Calculated properties

Ti3VO8 (space group Immm), -1.5% biaxial strain in the (100) plane / HSE06 / maximum atom-resolved spin moment: 0.985 μ_B
monoclinic KLiMnO₂ (space group C2/m), spins alternating (010) planes / PBEsol+SOC / maximum atom-resolved spin moment: 4.222 μ_B / maximum absolute site-resolved orbital moment m_orb: 0.001 μ_B / total energy relative to the ferromagnetically initialized calculation: -2.09 meV per Mn atom
RuBi6O12 (space group R-3) / HSE06 / maximum atom-resolved spin moment: 1.710 μ_B
rhombohedral LaFeO₃ (space group R-3c), +1% uniaxial strain along [11-20] / HSE06 / maximum atom-resolved spin moment: 4.063 μ_B [lab value: LaFeO3 (Pnma): ordered moment 4.4 μB (for Fe, at 110 K, by neutron diffraction, on a polycrystal)]